First-principles data

compound  symmetry  case  method  remark  result  experimental value
Lu4Sb2BiAs  R-3m  R-3m site ordering, fraction of unlike pairs = 40%  DFT (r2SCAN)  -  volume 27.0 Å^3/atom  -
CdMg3S3Se  Pmm2  -  DFT (r2SCAN)  -  calculated minimum direct band gap 2.971 eV  -
Fe5Co2Ni  R3m  -  PET-OMat-S (machine-learned potential)  -  Voigt–Reuss–Hill shear modulus 74.15 GPa; VRH Young's modulus 194.6 GPa; C11 304.4 GPa; C12 125.0 GPa; C13 91.16 GPa; C33 333.5 GPa  -
NbVNi12In2  I4/mmm  -  PBEsol+DMFT  -  largest local d moment surviving at long times in the paramagnet 0.180 Bohr magnetons; instantaneous d-shell moment (maximum over sites) 1.890 Bohr magnetons; quasiparticle mass enhancement factor m*/mb 1.348  -
Fe3Pt2Pd5  P4/mmm  -  optPBE-vdW  -  net spin moment 1.09 Bohr magnetons per atom  -
SrHgGeSe4  Ama2  -  DFT (r2SCAN)  -  longest Sr bond length in the first coordination shell 3.331 Å  -
B2 HfIr  -  -  DFT (PBEsol)  -  electronic density of states near the Fermi level (within about 0.2 eV) 0.867 states/eV per atom; Fermi velocity averaged over the Fermi surface 6.025 10⁵ m/s  -
cristobalite-type GeO2  P41212  uniaxial [110] strain of -2.4%, laterally clamped  GW (G0W0@PBEsol)  -  calculated bandgap energy 5.98 eV  unstrained GeO2 (rutile, P42/mnm): band gap 4.68 eV
CdV2Se4  C2/m  with the lattice vectors of MgV2Se4  DFT (r2SCAN)  -  electronic density of states near the Fermi level (within about 0.2 eV) 0.436 states/eV per atom  -
C10H5ClF2N2OS  P-1  -  PBEsol+D3  doubtful: it includes the strain energy of another functional's geometry  heat of formation -0.29 eV/atom  -
CrNb2AlC3  R3m  with the lattice vectors of TiNb2AlC3  OFR2  -  electronic density of states near the Fermi level (within about 0.2 eV) 0.348 states/eV per atom; spin polarization ratio near the Fermi energy -8.00 %; largest local spin magnetic moment μ_spin 1.493 Bohr magnetons  -
C4H12Br6O4Ta2  P-1  (001) plane strained biaxially by -3%  BEEF-vdW  -  calculated minimum direct band gap 2.594 eV  -
L12 Ni3Sn  -  uniaxial [001] strain of +1.2%  hybrid DFT (HSE06)  -  calculated bandgap energy 0.00 eV  unstrained Ni3Sn (P63/mmc): band gap 0 eV (metallic, no gap)
Sr4Ag6AlGa  Fmm2  -  DFT (PBEsol)  -  calculated bandgap energy 0.00 eV  -
NbTe3  P21/m  -  HSE06+D3(BJ)  -  calculated bandgap energy 0.00 eV  -
Sc6Co3AsP2  C2  under 5 GPa  DFT (r2SCAN)  -  electronic density of states near the Fermi level (within about 0.4 eV) 0.633 states/eV per atom  -
Ga7N3As4  R3m  at 16 GPa  TM  -  electronic density of states near the Fermi level (within about 0.4 eV) 0.091 states/eV per atom  -
CTe2  Pbcn  (001) plane strained biaxially by +0.8%  rVV10  doubtful  reciprocal of the direction-averaged inverse hole effective mass 0.324 m0  -
Ni4SnSiO8  F-43m  AFM ↑↑↓↓  r²SCANh  -  net spin moment 0.00 Bohr magnetons per atom  -
CdZn4Se4Te  R3m  (0001) plane strained biaxially by +2%  BEEF-vdW  -  volume 27.2 Å^3/atom  -
Mn5Ga2Si  I4/mmm  -  PET-OMat-S (machine-learned potential)  -  B0 140 GPa  -
antifluorite Mg2Si  -  -  DFT (r2SCAN)  without LO-TO splitting  highest Γ-point phonon frequency 286 cm⁻¹  highest zone-centre phonon 266.9 cm⁻¹ (300 K, infrared-active TO mode)
C16H11N3  P-1  under 1 GPa  HLE16  -  reciprocal of the direction-averaged inverse hole effective mass 3.260 m0  -
Hf2STe3  P-3m1  -  r²SCAN+rVV10  -  volume 29.2 Å^3/atom  -
WCrS6  P4/nmm  -  DFT (PBEsol)  -  net spin moment 0.03 Bohr magnetons per atom  -
GdY2Zn6Al6  Fmmm  -  DFT (PBEsol)  -  volume 17.9 Å^3/atom  -
BaAuZn2Si  I4mm  -  DFT (r2SCAN)  -  ρ 7.660 g/cm^3; average nearest-neighbor distance 2.745 Å; cell length a 4.417 Å; cell length c 10.96 Å; average distance from the Si site to its 5 nearest neighbors 2.583 Å  -
bcc Nb  -  uniaxial [001] strain of -2%  hybrid DFT (HSE06)  -  calculated bandgap energy 0.00 eV  unstrained Nb (Im-3m): band gap 0 eV (a metal, no gap)
MoP  P63/mmc  -2% biaxial strain in the (0001) plane  DFT-LDA  -  electronic density of states near the Fermi level (within about 0.2 eV) 0.419 states/eV per atom; Fermi velocity averaged over the Fermi surface 6.116 10⁵ m/s; strain energy 13.57 meV/atom; mean in-plane normal stress in the tension-positive convention -8.109 GPa  -
AgCu8  C2/m  -  EAM (force field)  -  Voigt–Reuss–Hill shear modulus 22.22 GPa; VRH Young's modulus 62.59 GPa; total energy with respect to the I4/mmm structure 9.69 meV/atom; ν (Hill average) 0.408; aggregate compressional wave velocity VP 3.979 km s⁻¹; shear sound speed (polycrystalline) 1.567 km s⁻¹  -
wurtzite ZnTe  P63mc  (11-20) plane strained biaxially by -1.5%  DFT (r2SCAN)  -  reciprocal of the direction-averaged inverse hole effective mass 0.306 m0; strain energy 4.056 meV/atom; mean in-plane normal stress in the tension-positive convention -1.482 GPa  unstrained ZnTe (zincblende, F-43m): hole mass 0.65 m_e
Ba2Ag2ZrSe4S  Cm  -  hybrid DFT (HSE06)  -  average distance from the Ba site to its 7 nearest neighbors 3.289 Å  -